DFT results

## orthorhombic BNi2PTa2 in Pmc21
PBE results
E_f: -0.68 eV/atom

## K2BeSnTe4 in I-42m
HSE06 results
calculated bandgap energy: 1.45 eV

## rhombohedral F6FeRh in R-3
PBE results
calculated density: 4.28 g cm⁻³
E_compound − E_competing phases: 17 meV/atom
crystal binding energy relative to isolated atoms: 4.04 eV/atom

## tetragonal FLiOV in P4/mmm, double counting: following, kelvin: 600
PBEsol+DMFT at 600 K results
DMFT magnetic-ion character of the band-edge states (lesser of the two edge values, 0 if there is no gap or a broad band defines it): 82 %

## HgCd2I6 in Cc
PBE results
volume: 67.5 A^3/atom

## BeS2O7 in P-421m
HSE06 results
calculated minimum vertical gap between the valence and conduction bands: 8.14 eV

## K3Cu3Sb2 in R-3m
r2SCAN with spin-orbit coupling results
r2SCAN+SOC band gap: 1.42 eV

## monoclinic FeNa2O3 in C2/m
r2SCAN results
calculated density: 3.85 g cm⁻³
crystal binding energy relative to isolated atoms: 4.23 eV/atom

## RhBi3 in Pnma
r2SCAN results
calculated density: 10.90 g cm⁻³
E_compound − E_competing phases: 54 meV/atom
DOS(EF): 0.54 per eV per atom
measured: density = 11.34 g/cm³ (powder, 293 K, annealed at 250 C, immersion in CCl4)

## ilmenite-type MnNiO3
r2SCAN+U fit to orders results
magnon bandwidth from energy mapping: 77 meV
Curie-Weiss temperature from energy mapping: -181 K
Dsw (energy-mapping method): 520 meV Å²

## tetragonal Cl5CsHg4 in P4/nmm
r2SCAN+rVV10 results
volume: 28.9 A^3/atom

## tetragonal Al2LiNaTe4 in I-4
HSEsol results
volume: 31.4 A^3/atom

## cubic CrF6NiRb in F-43m
PBE results
calculated bandgap energy: 0.78 eV

## CaAl2Si2-type As2BaMg2
r2SCAN results
volume: 27.0 A^3/atom

## cubic Cl3InNi in Pm-3m
HSE06+D3 results
maximum on-site magnetic moment: 1.65 μ_B
magnetization: 0.00 T
energy by which FM order is favored over the best competing order: -147 meV per magnetic atom

## trigonal BiMgMnO6Rb in P312
r2SCAN+rVV10 results
shear modulus: 28 GPa
elastic modulus: 73 GPa

## trigonal CsInS6Sn2 in P-31m
PBE results
volume: 31.8 A^3/atom

## cubic PtY in Pm-3m
r2SCAN results
E_f: -1.27 eV/atom
measured: PtY (Pnma): formation enthalpy = -208 kJ/mol (powder, direct synthesis calorimetry at 1473 K)

## orthorhombic InNa5O4 in Pmmn
r2SCAN results
volume: 15.2 A^3/atom

## orthorhombic Ca2O7SrZr2 in Cmc21, compare: mixture
PBEsol results
V0 (PBEsol): 13.70 A^3/atom
formation energy calculated with the PBEsol functional: -3.306 eV/atom

## Pt6Ag2B in Fm-3m
r2SCAN results
calculated bandgap energy: 0.00 eV

## cubic AlF3 in P4132
r2SCAN results
volume: 12.3 A^3/atom
measured: AlF3 (R-3c): volume = 10.92 Å³/atom (diffraction)

## GdAu2In in Fm-3m
r2SCAN results
remark: the magnetic order is undecided
maximum on-site magnetic moment: 7.08 μ_B
magnetization: 0.00 T
magnitude of the spin polarization at the Fermi level: 0.0 %
energy by which FM order is favored over the best competing order: -2 meV per magnetic atom

## tetragonal AgKSe in P4/nmm
AFQMC on cohesion (with the RPA's size correction) results
E_coh (AFQMC): 2.87 eV/atom
relative correlation contribution to the cohesive energy: 44 %

## LiMn5N4 in P-42m
r2SCAN results
maximum on-site magnetic moment: 3.79 μ_B
magnetization: 0.40 T
magnitude of the spin polarization at the Fermi level: 61 %

## tetragonal CoF6Mg2 in P42/mnm, double counting: following, kelvin: 1200
PBEsol+DMFT at 1200 K, paramagnetic results
largest PM-state long-lived site magnetic moment along one axis calculated with DMFT: 2.9 μ_B
max. local √⟨m_z²⟩ (DMFT): 2.96 μ_B

## orthorhombic Ga2PdY in Cmcm
PBE results
shear modulus: 48.7 GPa
elastic modulus: 125 GPa

## hexagonal PbPdY in P-62m
PBE results
magnetic moment: 0.00 μB/atom

## MgPtSi in Pnma
r2SCAN results
shear modulus: 44 GPa
elastic modulus: 118 GPa

## rhombohedral LaN5Y4 in R-3m
r2SCAN results
shear modulus: 111.7 GPa
elastic modulus: 272 GPa

## monoclinic CuMoSe2 in Cm
r2SCAN results
volume: 18.6 A^3/atom

## cubic CdIn2S4
r2SCAN+rVV10 results
negative of the reaction energy for O2 uptake: 3.97 eV per molecule
O2 uptake by weight in the first reaction step: 54.4 %